Computed values

DFT-PBE gives tetragonal erbium osmium silicide (ErOs2Si2) [I4/mmm] a cell volume per atom of 16.7 A^3/atom. In experiments on it, the volume is 16.31 Å³/atom (diffraction).
DFT-HSE06 predicts that HgSi2F6 [P21/c] has a theoretical band gap of 4.86 eV.
DFT-r2SCAN predicts that monoclinic sodium strontium osmium oxide (NaSr2OsO6) [P21/c] has a theoretical band gap of 0.00 eV.
DFT-r2SCAN gives orthorhombic barium silver tin telluride (BaAg2SnTe4) [I222] a magnetic moment of 0.00 μ_B/atom.
r²SCAN+D4 gives monoclinic C3O3N3Cl3 [C2] a cell volume per atom of 16.4 A^3/atom.
DFT-PBE predicts that orthorhombic cesium gold tin sulfide (Cs2Au2SnS4) [Fddd] has a cell volume per atom of 33.3 A^3/atom. In the lab, Cs2Au2SnS4 (Fddd) shows a volume of 29.98 Å³/atom (diffraction).
r²SCAN+rVV10 predicts that monoclinic MgPuO2(OH)4·2H2O [C2/m] (remark: the magnetic order is undecided) has a magnetic moment of 0.11 μ_B/atom.
DFT-PBEsol predicts that KLiMg2H6 [P-31m] has a thermal pressure coefficient at 300 K (PBEsol) of 1.29 MPa/K.
DFT-r2SCAN predicts that hexagonal Sm-Hg compound Sm3Hg5 [P-62m] has a formation energy of -0.49 eV atom⁻¹.
DFT-r2SCAN predicts that Heusler ScPd2Sn [Fm-3m] has a density of 8.94 g/cm^3, a decomposition energy (negative if stable) of -36 meV per atom, a cohesive energy of the solid of 4.76 eV atom⁻¹ and a DOS at the Fermi level of 0.42 per eV per atom.
r²SCAN+U gives tetragonal potassium sodium chromium fluoride (K2NaCrF6) [P4/mmm] a largest local moment of 2.35 μB, a magnetic polarization J of 0.00 T and an energy change from FM to the most stable non-FM ordering of -15 meV per magnetic atom.
the study of a defect (r²SCAN+rVV10, against HSE06's band edges) predicts that a H vacancy defect in tetragonal potassium beryllium hydride (K3BeH5) [I4/mcm] has a defect formation enthalpy at mid-gap EF under the growth conditions most favourable to the defect of 0.37 eV.
DFT-r2SCAN predicts that tetragonal lithium copper aluminum selenide (LiCuAl2Se4) [I-4] has a density of 4.11 g/cm^3, a decomposition energy (negative if stable) of 6 meV per atom and a cohesive energy of the solid of 3.85 eV atom⁻¹.
DFT-r2SCAN gives RbCrO2 [I-42d] a density of 4.30 g/cm^3, a decomposition energy (negative if stable) of 159 meV per atom and a cohesive energy of the solid of 4.38 eV atom⁻¹.
DFT-r2SCAN gives NaLiMg2Bi2 [P-3m1] a magnetic moment of 0.00 μ_B/atom.
DFT-HSE06 predicts that tetragonal barium lutetium niobium oxide (Ba2LuNbO6) [I4/m] has a theoretical band gap of 4.54 eV.